How well do first-principles methods describe CsC2N7O6 (P-1)?

### Volume
| source | value | notes |
|---|---|---|
| expt. | 14.18 Å³/atom | 100 K, diffraction |
| r²SCAN | 14.78 Å³/atom | calculated |